Formula & Symmetry & Case & Theory & Remark & Result & observed \\
\hline
ZnPS3 & R-3 & S-site Se, site fraction 1/24 & DD-r²SCANH & - & calculated widest gap near the Fermi level 3.646 eV; calculated gap between filled and empty levels 3.646 eV & undoped ZnPS3 (C2/m): optical gap 3.4 eV \\
chalcopyrite ZnSnAs2 & I-42d & Sn-site Si, site fraction 1/8 & HSE06 & - & calculated widest gap near the Fermi level 0.819 eV; calculated gap between filled and empty levels 0.819 eV & undoped ZnSnAs2 (I-42d): band gap 0.7 eV (polycrystal, thermal gap from Arrhenius slope of high-temperature conductivity) \\
stannite Cu2ZnGeSe4 & - & Zn-site Li, site fraction 1/4 & HSE06 & - & calculated widest gap near the Fermi level 0.948 eV; calculated gap between filled and empty levels 0.000 eV & undoped Cu2ZnGeSe4 (phase not stated): band gap 1.6 eV (direct) \\
Ag3PS4 & Pmn21 & - & DD-r²SCANH & - & calculated widest gap near the Fermi level 2.530 eV; calculated gap between filled and empty levels 2.530 eV & band gap 2.43 eV (powder, diffuse reflectance) \\
ordered In0.5Ga0.5F3 & P-31c & neutral interstitial O atom, 48-atom supercell & PBEsol & - & calculated widest gap near the Fermi level 2.689 eV; calculated gap between filled and empty levels 2.689 eV & - \\
CsAgSnCl6 & P312 & neutral missing Cl atom, 27-atom supercell & HSE06 & - & calculated widest gap near the Fermi level 1.518 eV; calculated gap between filled and empty levels 1.163 eV; net spin moment of the cell 1 μB; largest spin moment on one atom 0.254 μB & - \\
BiTaO4 & Pnc2 & neutral Bi-on-Ta antisite defect, 24-atom supercell & HSE06 & - & calculated widest gap near the Fermi level 2.340 eV; calculated gap between filled and empty levels 2.340 eV & undoped BiTaO4 (phase not stated): band gap 2.6 eV \\
ordered InCl0.25I0.75 & Cmmm & - & HSE06 & - & calculated widest gap near the Fermi level 1.704 eV; calculated gap between filled and empty levels 1.704 eV & - \\
Ga4Al3Sb7 & R3 & neutral missing Sb atom (next to 2 Al and 2 Ga), 28-atom supercell & HSE06 & - & calculated widest gap near the Fermi level 0.457 eV; calculated gap between filled and empty levels 0.000 eV & - \\
CoAg3C6N6 & P-31m & - & HSE06 & - & calculated widest gap near the Fermi level 4.888 eV; calculated gap between filled and empty levels 4.888 eV & - \\
cubic InN & - & - & HSE06 & - & calculated widest gap near the Fermi level 0.532 eV; calculated gap between filled and empty levels 0.532 eV & band gap 0.61 eV (zincblende, direct) \\
LuBi3O6 & R-3 & - & HSE12 & - & calculated widest gap near the Fermi level 3.953 eV; calculated gap between filled and empty levels 3.953 eV & - \\
KLaTi2O6 & Imm2 & O-site N (site 2 of 3), site fraction 1/24 & r²SCAN+D3(BJ)-ATM & - & calculated widest gap near the Fermi level 1.269 eV; calculated gap between filled and empty levels 1.269 eV & - \\
ordered In0.125Ga0.875Se0.625S0.375 & P1 & - & HSE06+D3(BJ) & - & calculated widest gap near the Fermi level 1.994 eV; calculated gap between filled and empty levels 1.994 eV & - \\
Li6PO5Br & F-43m & neutral missing Br atom, 52-atom supercell & HSE06 & - & calculated widest gap near the Fermi level 4.414 eV; calculated gap between filled and empty levels 1.412 eV; net spin moment of the cell 1 μB; largest spin moment on one atom 0.009 μB & - \\
ilmenite-type MgGeO3 & - & Mg-site Cu, site fraction 1/8 & r2SCAN & - & calculated widest gap near the Fermi level 2.710 eV; calculated gap between filled and empty levels 0.000 eV & undoped MgGeO3 (Pbca): optical gap 5.68 eV (polycrystal, 295 K, diffuse reflectance) \\
SrWO4 & C2/c & - & TPSSh & - & calculated widest gap near the Fermi level 5.430 eV; calculated gap between filled and empty levels 5.430 eV & - \\
ordered ZnS0.125Te0.875 & R3m & neutral missing Te atom (site 5 of 7), 48-atom supercell & HSE06 & doubtful: the cells may differ in a second way, such as a distortion that only some of them made, so their differences needn't come from the stated change & calculated widest gap near the Fermi level 1.396 eV; calculated gap between filled and empty levels 1.396 eV & - \\
ZrSnSe4 & Cmc21 & Se-site P (site 4 of 4), site fraction 1/24 & HSE06+D3(BJ) & - & calculated widest gap near the Fermi level 0.763 eV; calculated gap between filled and empty levels 0.000 eV & - \\
ordered Ga0.4Al0.6N & Imm2 & - & HSE06 & - & calculated widest gap near the Fermi level 4.400 eV; calculated gap between filled and empty levels 4.400 eV & Ga0.4Al0.6N (alloy, P63mc): band gap 5.0 eV (film, 10 K, band-edge photoluminescence peak) \\
Ba4SbBr5 & C2/m & Br-site Se (3-fold site), site fraction 1/15 & r2SCAN & - & calculated widest gap near the Fermi level 1.313 eV; calculated gap between filled and empty levels 0.612 eV & - \\
beta-Y2Si2O7 & - & - & HSE06 & - & calculated widest gap near the Fermi level 6.606 eV; calculated gap between filled and empty levels 6.606 eV & - \\
YSc3In2N6 & P-3m1 & neutral Sc-on-In antisite defect, 36-atom supercell & SCAN+rVV10 & - & calculated widest gap near the Fermi level 1.228 eV; calculated gap between filled and empty levels 1.228 eV & - \\
CuCd2GaTe4 & I-42m & Cd-site Zn, site fraction 1/8 & PBEsol & - & calculated widest gap near the Fermi level 0.379 eV; calculated gap between filled and empty levels 0.379 eV & - \\